Simulation summary

hybrid DFT (HSE06) gives Au1 Ge2 Mg1 Sr1 (I4̄m2, #119) a volume of 21.8 Å³/atom.
r²SCAN+D3(BJ) gives Mo1 Nb3 S5 Se3 (P3m1, #156) a volume of 20.1 Å³/atom.
GW (G0W0 from HSE06) predicts that B1 Cu1 S2 (I4̄2d, #122) (+3% biaxial strain in the (110) plane, other dimensions held) has a computed band gap of 2.94 eV. When unstrained B1 Cu1 S2 (I-42d) is measured, the band gap is 3.61 eV (powder, UV-Vis diffuse reflectance).
HSEsol gives ZnS (P3m1) (+2% biaxial strain in the (11-20) plane, other dimensions held) a computed minimum direct band gap of 3.012 eV. In experiments on unstrained ZnS (zincblende, F-43m), the band gap is 3.7 eV (300 K).
optB88-vdW gives ordered Cs₀.₅Rb₀.₅S (Pmc2₁, #26) a hole effective mass mh* harmonically averaged over directions of 1.007 m_0.
PBEsol+D3(BJ) predicts that MgZnO2 (P-6m2) (at 8 GPa) has a volume of 10.5 Å³/atom.
DFT-LDA predicts that Mn1 Ta1 (Pm3̄m, #221) has a DOS near EF (about ±0.2 eV) of 0.272 states/eV per atom and a Fermi velocity averaged over the Fermi surface of 6.773 10⁵ m/s.
PET-OMAD-S (machine-learned potential) gives Ru1 Zr2 (I4/mmm, #139) (remark: without LO-TO splitting) a top zone-centre optical mode of 235 1/cm.
DFT (PBEsol) predicts that Ra3BaO4 (Cmmm) (remark: doubtful) has a hole effective mass mh* harmonically averaged over directions of 0.875 m_0.
DFT (PBEsol) gives RuB (P-6m2) (+2% biaxial strain in the (10-10) plane) a volume of 10.2 Å³/atom.
DFT-LDA predicts that As1 Ge1 Ta1 (I4mm, #107) has a frequency of the lowest Γ-point optical mode (negative values denote imaginary frequencies) of 163.5 1/cm.
DFT (PBEsol) gives Bi1 Cu1 Sn1 Te1 (R3m, #160) (remark: without LO-TO splitting) a top zone-centre optical mode of 181 1/cm.
PBEsol+D3 predicts that ordered In₀.₅Al₀.₅N (P3m1, #156) (at 6 GPa) has a volume of 12.3 Å³/atom.
PET-OMat-S (machine-learned potential) gives Al3 As1 In1 P3 (Amm2, #38) a volume of 22.8 Å³/atom.
optB88-vdW predicts that Ge5S3Te2 (C2/m) has a hole effective mass mh* harmonically averaged over directions of 0.077 m_0.
DFT (PBEsol) gives K1 O4 Ta1 Tl2 (Cm, #8) a CBM effective mass of 0.71 m_0.